Simulation summary

## löllingite (iron diarsenide), (010) slab, slab thickness = 12.0 Å
GGA-PBEsol results
remark: doubtful
calculated bandgap energy: 0.00 eV
observed: bulk FeAs2 (marcasite/loellingite type, Pnnm): band gap = 0.2 eV (300 to 550 K, thermal gap, from slope Eg/2kT, resistivity vs temperature)

## Zn₅S₃Se₂ (11-20) surface (space group R3m), slab thickness = 5.9 Å
RPBE results
calculated bandgap energy: 2.85 eV

## zinc rhodate (space group Fd-3m)
DFT-LDA results
calculated bandgap energy: 0.89 eV
observed: band gap = 2.1 eV (normal spinel, approximate; ligand-field gap)

## β-gallium sesquioxide (100) surface (space group C2/m), slab thickness = 17.9 Å
HSE06@PBE results
calculated bandgap energy: 3.98 eV
observed: bulk Ga2O3 (β, C2/m): optical gap = 4.7 eV (single crystal, (100) face, UV transmission)

## Zn₂PBr (space group R3m), 2D form, 2L
r2SCAN meta-GGA results
calculated bandgap energy: 0.45 eV

## θ-Al2O3 (space group C2/m), (100) surface, 17.4 Å film
HSE06 hybrid DFT results
calculated bandgap energy: 5.94 eV
observed: bulk Al2O3 (θ, C2/m): band gap = 7.4 eV

## zinc-blende gallium monophosphide (110) surface (space group F-43m), slab thickness = 7.7 Å
GGA-PBE results
calculated bandgap energy: 1.34 eV
observed: GaP (F-43m): band gap = 2.24 eV (p-type)

## ZnSnTeSe (space group R3m)
HSE06 hybrid DFT results
remark: doubtful: the step to a band edge, which was taken from another method's bands, may not hold here
calculated bandgap energy: 0.49 eV

## ZnMg₃O₄ (11-20) surface (space group R-3m), slab thickness = 7.5 Å
HSEsol results
calculated bandgap energy: 2.82 eV

## MoTa (010) surface (space group Cmmm), slab thickness = 9.2 Å
GGA-PBEsol results
calculated bandgap energy: 0.00 eV

## cubic boron monophosphide (110) surface, slab thickness = 8.0 Å
HSE06@PBE results
calculated bandgap energy: 1.37 eV
observed: bulk BP (F-43m): band gap = 2.2 eV (powder, optical spectroscopy)

## Ni₃Pt₂ (100) surface (space group C2/m), slab thickness = 11.2 Å
GGA-PBEsol results
calculated bandgap energy: 0.00 eV